First-principles data

BaNi2P2O8 in R-3, +0.5% biaxial strain in the (10-10) plane | DFT-r2SCAN | maximum site-projected spin moment: 1.688 μ_B; vs observed: unstrained BaNi2P2O8 (R-3): ordered moment = 2 μB (for Ni, 4.2 K, neutron diffraction)
monoclinic CaNiSi2O6 in C2/c, -1% uniaxial strain parallel to [001] | PBE+U | maximum site-projected spin moment: 1.760 μ_B